First-principles data

When ordered Ag3Ta0.5Nb0.5S4 in P-4m2, #115 is calculated with DFT-r2SCAN, the computed largest energy gap near the Fermi level is 1.915 eV and the computed HOMO-LUMO gap is 1.915 eV. When undoped NbYO4 (C2/c) is measured, the optical gap is 4.3 eV (luminescence excitation spectrum). We ran DD-RSH-CAM on a Pd substitutional on Nb in M-NbYO4 (1 in 8) (remark: doubtful) and found that its computed largest energy gap near the Fermi level is 2.615 eV. We ran TASK on Cd3ZnS3Te in P3m1 (remark: doubtful) and found that its computed largest energy gap near the Fermi level is 1.097 eV. We ran MS0 on an I substitutional on Po in YFrPo2 in P6_3/mmc, #194 (6.25% I) and found that its computed largest energy gap near the Fermi level is 1.218 eV and its computed HOMO-LUMO gap is 0.000 eV. When a vanadium substitutional on Si in CdCuAgSiTe4 in I-4, #82 (1 in 5) is calculated with DFT-r2SCAN, the computed largest energy gap near the Fermi level is 0.530 eV and the computed HOMO-LUMO gap is 0.098 eV. When a Rb substitutional on K in KHS in R3m, #160 (1 in 12) is calculated with DFT-HSE06, the computed largest energy gap near the Fermi level is 4.484 eV and the computed HOMO-LUMO gap is 4.484 eV. When a Be substitutional on Ga (site 4 of 7) in Ga7P3As4 in Imm2, #44 (1 in 14) is calculated with DFT-HSE06, the computed largest energy gap near the Fermi level is 1.836 eV and the computed HOMO-LUMO gap is 0.000 eV. We ran r2SCAN0 on a Sb substitutional on S (next to 1 Pt and 2 Zr) in Pt2ZrS2Se4 in Cm, #8 (8.33% Sb) (remark: doubtful: the k-mesh, or the interpolation on it, may be too coarse) and found that its computed largest energy gap near the Fermi level is 1.293 eV and its computed HOMO-LUMO gap is 1.293 eV. We ran vdW-DF2 on a neutral vacancy on the P sublattice (site 3 of 5) in AlB5P5As in Pm, #6 (24-atom cell) (remark: doubtful: the cell, or its vacuum, may be too small for this result) and found that its computed largest energy gap near the Fermi level is 0.452 eV. In the lab, undoped PbSe0.5Te0.5 (alloy, Fm-3m) shows a band gap of 0.3 eV (300 K, optical gap). We ran DFT-r2SCAN on Sb substituting for Te (site 3 of 3) in Pb2SeTe in Pm (1 in 6) and found that its computed largest energy gap near the Fermi level is 0.517 eV and its computed HOMO-LUMO gap is 0.000 eV. Measurements on undoped TiBaO3 (tetragonal, P4mm) find a band gap of 3.2 eV (approximate). When a Si substitutional on Ti in rhombohedral TiBaO3 (11.1% Si) is calculated with DFT-r2SCAN, the computed largest energy gap near the Fermi level is 2.850 eV and the computed HOMO-LUMO gap is 2.850 eV. We ran DD-RSH-CAM on a neutral Zn-on-Cd antisite in Cd3ZnSe4 in P-43m (32-atom cell) and found that its computed largest energy gap near the Fermi level is 1.782 eV and its computed HOMO-LUMO gap is 1.782 eV. We ran DFT-HSE06 on Mg2Mo3O8 in P63mc (remark: doubtful: a label or description may not fit the structure that was computed) and found that its computed largest energy gap near the Fermi level is 1.927 eV and its computed HOMO-LUMO gap is 1.927 eV. We ran DD-RSH-CAM on BeP2 in C2/c, #15 and found that its computed largest energy gap near the Fermi level is 1.589 eV and its computed HOMO-LUMO gap is 1.589 eV. When Han purple (CuBaSi2O6) in I4/mmm, #139 is calculated with AM05+U, the computed largest energy gap near the Fermi level is 1.683 eV and the computed HOMO-LUMO gap is 1.393 eV. We ran DFT-HSE06 on a Co substitutional on Si (site 4 of 7) in ordered Sn0.1Ge0.2Si0.7 in Imm2, #44 (1 in 35) and found that its computed largest energy gap near the Fermi level is 0.412 eV and its computed HOMO-LUMO gap is 0.000 eV. We ran DFT-r2SCAN on a neutral Al-on-Ga antisite (site 5 of 6) in InGa6AlP8 in P1 (32-atom cell) and found that its computed largest energy gap near the Fermi level is 0.886 eV and its computed HOMO-LUMO gap is 0.886 eV. When a neutral vacancy on the Br sublattice (next to 1 In and 5 K) in InK3Br4 in I4/mmm, #139 (32-atom cell) is calculated with DD-PBE0 (remark: doubtful), the computed largest energy gap near the Fermi level is 2.022 eV. We ran DFT-HSE06 on a neutral Cd-on-Po antisite defect in CdPo in F-43m, #216 (32-atom cell) and found that its computed largest energy gap near the Fermi level is 0.585 eV and its maximum local spin moment is 0.000 μ_B. We ran HISS on a Ba substitutional on La in ScLaB2O6 in R-3, #148 (1 in 4) and found that its computed largest energy gap near the Fermi level is 7.169 eV, its computed HOMO-LUMO gap is 0.000 eV, its net spin magnetic moment per cell is 1 μ_B and its maximum local spin moment is 0.082 μ_B. When a neutral vacancy on the Ti sublattice (site 2 of 2) in Pt3Ti3GeSi2 in Imm2, #44 (36-atom cell) is calculated with HISS, the computed largest energy gap near the Fermi level is 0.623 eV, the computed HOMO-LUMO gap is 0.000 eV, the net spin magnetic moment per cell is 2 μ_B and the maximum local spin moment is 0.139 μ_B. When a Zr substitutional on Hf (site 1 of 2) in ordered HfGe0.5Si0.5O4 in C2, #5 (1 in 4) is calculated with HSE06@PBE, the computed largest energy gap near the Fermi level is 6.482 eV and the computed HOMO-LUMO gap is 6.482 eV. When a neutral vacancy on the Pb sublattice (next to 5 Se and 1 Te) in ordered PbS0.2Se0.6Te0.2 in I4mm, #107 (30-atom cell) is calculated with DFT-HSE06, the computed largest energy gap near the Fermi level is 0.879 eV and the computed HOMO-LUMO gap is 0.000 eV. We ran DFT-HSE06 on Na2H4AlO4Cl in P4/nmm, #129 and found that its computed largest energy gap near the Fermi level is 6.492 eV and its computed HOMO-LUMO gap is 6.492 eV.